Within HSE, AgAlTe2 (silver aluminium telluride) (#115) is found to have a calculated least direct gap of 1.48 eV. In the lab, AgAlTe2 (chalcopyrite, I-42d) shows a band gap of 2.27 eV (300 K).

Within r2SCAN+rVV10, hexagonal InGaO3 (#194) is found to have a calculated least direct gap of 2.48 eV. Measurements on InGaO3 (β-Ga2O3 type, C2/m) find a band gap of 3.3 eV (approximate).

Within HSE, In2SeS (#160) is found to have a calculated least direct gap of 1.41 eV.

Within HSE, CaPb2O3 (#71) is found to have a calculated least direct gap of 1.47 eV.

Within HSE, LaBi2O4Cl (#123) is found to have a calculated least direct gap of 2.74 eV. In the lab, LaBi2O4Cl (P21/c) shows a band gap of 2.79 eV (powder, optical absorption edge).

Within r²SCAN, CaTb4Si3O13 (#173) (remark: 4f levels left out) is found to have a calculated least direct gap of 5.45 eV.

CuAl3As2Se2 (#115) was studied in HSE, where its calculated least direct gap equals 2.03 eV.

Ag5SbSe4Br2 (#38) was studied in HSE, where its calculated least direct gap equals 1.17 eV.

LiBO2 (lithium metaborate) (#26) was studied in HSE, where its calculated least direct gap equals 8.44 eV, its density equals 2.89 g/cm³ and its energy above competing phases equals 73 meV/atom. Experimentally, LiBO2 (P21/c) has an optical gap of 7.56 eV (vacuum-UV transmission cutoff) and a density of 2.18 g/cm³.

Within HSE, skutterudite Sn3Ir2Te3 is found to have a calculated least direct gap of 1.14 eV and a calculated band gap with spin-orbit coupling of 1.14 eV.

Within HSE, La2SiO4Se (#57) is found to have a calculated least direct gap of 3.83 eV, a density of 5.77 g/cm³ and an energy above competing phases of -24 meV/atom. Measurements on it find a density of 5.813 g/cm³ (orthorhombic, single crystal, 111 K, calculated from X-ray cell).

Within HSE, rhombohedral antimony(III) selenide is found to have a calculated least direct gap of 0.32 eV. Measurements on Sb2Se3 (phase not stated) find a smallest direct gap of 1.17 eV (polycrystal, stoichiometric).

Within r²SCAN, Na2Ca3I8 (#166) is found to have a calculated least direct gap of 4.32 eV.

KLiSe (#194) was studied in HSE, where its calculated least direct gap equals 3.43 eV.

YCuTe2 (P2/m) was studied in HSE06+D3, where its calculated least direct gap equals 1.08 eV, its density equals 6.43 g/cm³ and its energy above competing phases equals 25 meV/atom.

Sc2(CN2)3 (scandium carbodiimide) (#12) was studied in HSE, where its calculated least direct gap equals 4.37 eV.

BaSr2PbSe4 (#47) was studied in HSE, where its calculated least direct gap equals 2.53 eV and its calculated band gap with spin-orbit coupling equals 2.04 eV.

RbSr2Nb3O10 (P4/mmm) was studied in HSE, where its calculated least direct gap equals 3.44 eV, its density equals 4.94 g/cm³ and its energy above competing phases equals -2 meV/atom.

wurtzite-stannite copper cadmium germanium sulfide was studied in HSE, where its calculated least direct gap equals 1.67 eV. In experiments on Cu2CdGeS4 (Pmn21), the band gap is 2.05 eV (orthorhombic wurtzite-like, quoted from earlier experiment).

SrAg2GeSe4 (#23) was studied in HSE, where its calculated least direct gap equals 0.76 eV.

BeCrO4 (beryllium chromate) (#82) was studied in HSE, where its calculated least direct gap equals 4.00 eV.

CsKLiGaF6 (F-43m) was studied in HSE, where its calculated least direct gap equals 8.27 eV.

alpha-V2O5 (Pmmn) was studied in HSE, where its calculated least direct gap equals 3.63 eV. In the lab, V2O5 (Pmmn) shows a smallest direct gap of 2.3 eV (powder, diffuse reflectance).

InOI (Pmmn) was studied in HSE06+D3, where its calculated least direct gap equals 2.50 eV, its density equals 6.13 g/cm³ and its energy above competing phases equals 34 meV/atom.